{"formula": "beta-Co", "xc": "DFT (PBEsol)", "DOS near EF (about ±0.2 eV) [states/eV per atom]": 1.142, "avg. Fermi velocity vF [10⁵ m/s]": 3.742, "spin polarization ratio near the Fermi energy [%]": -73.82, "maximum spin magnetic moment on a single atom [Bohr magnetons]": 1.612, "measured": "Co (cubic close-packed (fcc), nanocrystalline, Fm-3m): ordered moment = 1.8 μB (film, 21.6 nm, for Co, 300 K, SQUID magnetometry)"}